First-principles data

| Compound | Symmetry | System | Functional | Remark | Result | experiment |
|---|---|---|---|---|---|---|
| In | I4/mmm | - | DFT (r2SCAN) | - | lowest principal value of ρ_e-ph at 300 K from r2SCAN with any correction for spin-orbit interaction 9.99 uOhm cm | - |
| layered alpha-lithium metaaluminate | - | - | DFT (r2SCAN) | - | a-axis lattice thermal conductivity at 300 K (r2SCAN, phonon BTE) 30.41 W/(m K); κ_lat,b (300 K, BTE, r2SCAN) 30.41 W/(m K); κ_L,c(300 K) from DFT (r2SCAN) + phonon BTE 10.87 W/(m K); phonon mean free path at 50% cumulative lattice thermal conductivity at 300 K (BTE, r2SCAN) 15.5 nm; isotopically pure average lattice thermal conductivity at 300 K (r2SCAN, BTE) 24.86 W/(m K); relative weight of four-phonon processes in the scattering of heat-conducting phonons at 300 K (r2SCAN Boltzmann transport) 15.3 % | LiAlO2 (P41212): thermal conductivity 13.5 W/(m K) (300 K, experimental value quoted from Ortiz et al.) |
| Sc2Zr3C4 | C2/m | - | DFT (r2SCAN) | - | shear modulus μ 118 GPa; E 284 GPa | - |
| Al3BN4 | Cm | - | hybrid DFT (HSE06) | - | calculated band-gap energy 5.32 eV | - |
| Sr2Ge3O8 | C2/m | - | DFT (r2SCAN) | - | V/N 12.6 Å³ per atom | - |
| Cu2SnTeS2 | Imm2 | - | DFT (r2SCAN) | - | lattice thermal conductivity along the most conductive direction at 300 K (BTE, r2SCAN) 5.55 W/(m K) | - |
| Sr6CaSn(BO3)6 | R-3 | - | r²SCAN with the gap of HSE06, with independent particles | - | k (film, λ = 365 nm) 0.00; film RI at 365 nm 1.75 | - |
| Ir3Ge7-type trimolybdenum heptaantimonide | - | - | DFT (r2SCAN) | - | spectral width of the hyperbolic region 0.00 eV; chroma 2; CIE 1976 lightness (L*) 77.9; a* (redness/greenness) 1; b* value -2; smallest principal value of ħω_p 2.32 eV | - |
| niobium tin carbide MAX phase | - | - | r²SCAN, intrinsic part, bands filled at 300 K | - | collinear spin Hall conductivity from r2SCAN with spins parallel to the spin current 39 ħ/e S/cm; r2SCAN SHC -138 ħ/e S/cm | - |
| KPd2O3 | R-3m | - | hybrid DFT (HSE06) | - | calculated band-gap energy 1.82 eV | - |
| Ge3Te4 | R-3m | temperature: 300 | Boltzmann equation in r²SCAN+rVV10 | without scattering by electrons; metallic, and in good metals electrons carry most of the heat; the lattice part leaves out scattering by electrons, so may be too high | directionally averaged lattice thermal conductivity κ_L at 300 K from the r2SCAN phonon BTE 1.69 W/(m K); lowest directional κ_L at 300 K (r2SCAN+vdW) 0.60 W/(m K); κ_L,max/κ_L,min (r2SCAN+vdW, 300 K) 3.68 | - |
| TbHoFe4 | F-43m | - | r²SCAN+DMFT at 600 K with a fixed double counting | - | relative change in ρ at one-tenth of the assumed scattering rate 12 %; paramagnetic DMFT electronic thermal conductivity at 600 K 12.4 W/(m K) | - |
| ordered MgTe0.25S0.75 | R3m | - | DD-r²SCANH with spin-orbit coupling | - | offset of the lowest direct gap above the band gap computed with DD-r²SCANH 0.00 eV | - |
| Na4ZnP2 | R-3m | - | derived from AMSET without the carriers' screening of phonons (r²SCAN's bands fitted to HSE06's, with spin-orbit coupling), and from the phonons' Boltzmann equation (r²SCAN+rVV10) | - | p-type zT_max at 900 K with κ_lat extrapolated from 300 K 0.618 | - |
| As2TeSe2 | C2/m | - | hybrid DFT (HSE06) | - | calculated band-gap energy 1.00 eV | As2TeSe2 (amorphous): optical gap 1.01 eV (optical absorption edge) |
| Ni4Sb3Te5 | R3 | compare: mixture | DFT-LDA | - | calculated E_g (LDA) 0.00 eV | - |
| NaCa3Si2N5 | C2/c | - | DFT (r2SCAN) | - | r2SCAN-calculated ε_inf 4.61 | - |
| CaFe3Ti4O12 | Im-3 | - | r²SCAN+U with independent particles and r²SCAN+U's gap, at long wavelengths | - | zero-frequency birefringence at the independent-particle level 0.000; static refractive index in the independent-particle approximation 2.51 | - |
| Pd5InSe2 | I4/mmm | - | r²SCAN+rVV10 | - | K_0 60 GPa | - |
| ordered Sn0.8Ge0.2Te0.8Se0.2 | R3m | - | r²SCANh | - | V/N 31.0 Å³ per atom | - |
| Sr3Ga2As4 | C2/c | - | a fit to the RPA's screening (on r²SCAN's bands) | - | inverse screening length 1.19 Å⁻¹ | - |
| α-Tl2Te2O5 | - | - | r²SCAN+rVV10 | - | V/N 17.9 Å³ per atom | - |
| Ga3Se | R-3m | - | r²SCAN+rVV10, from the optical spectrum | - | intraband plasma frequency 7.05 eV | - |
| Al4SiO7 | Pmn21 | - | hybrid DFT (HSE06) | - | aa component of the lattice thermal conductivity tensor at 300 K (phonon Boltzmann equation, DFT-HSE06) 6.36 W/(m K); κ_ph,b (300 K, HSE06 BTE) 9.70 W/(m K); lattice thermal conductivity along the c axis at 300 K (BTE, HSE06) 7.35 W/(m K); phonon MFP at 50% of cumulative κ_L at 300 K from the HSE06 Boltzmann transport equation 36.3 nm; directionally averaged lattice thermal conductivity κ_L of the isotopically pure crystal at 300 K from the HSE06 phonon BTE 7.84 W/(m K); 4-phonon scattering normalised by total scattering for heat-transporting modes at 300 K (phonon Boltzmann equation, HSE06 hybrid DFT) 12.8 % | - |
| YRh4Ge2(1 0 1) surface | Pnma | - | DFT (r2SCAN) | - | specific surface energy 1.74 J/m2 | - |
| sulvanite-type copper tantalum telluride | - | - | Boltzmann equation in r²SCAN+rVV10 | - | κ_L anisotropy (max/min) at 300 K from the r²SCAN phonon BTE 1.00; smallest principal value of the lattice thermal conductivity tensor at 300 K from the Boltzmann transport equation with r²SCAN 5.00 W/(m K); mean phonon Γ/ω (r2SCAN+vdW, 300 K) 1.0 %; directionally averaged lattice thermal conductivity κ_L at 300 K from the r2SCAN phonon BTE 5.00 W/(m K) | - |
| Ba5Ga5Bi | P-6m2 | - | DFT (r2SCAN) | - | magnetic moment per atom 0.00 μB/atom | - |
| K2GeTe4(1 1 0) surface | P21/c | - | DFT (r2SCAN) | - | specific surface energy 0.15 J/m2 | - |
| ordered BaHf0.75Ti0.25O3(1 0 1) surface | P4/mmm | - | DFT (r2SCAN) | - | specific surface energy 1.27 J/m2 | - |
| Ta6Nb5 | C2/m | (51-1) surface | r²SCAN+rVV10 | - | specific surface energy 2.71 J/m2 | - |
| Mg2ZnS3 | Cc | (101) surface | DFT (r2SCAN) | - | specific surface energy 0.63 J/m2 | - |
| rock-salt gallium(III) nitride | - | - | a fit to the RPA's screening (on r²SCAN's bands) | - | inverse screening length 1.50 Å⁻¹ | - |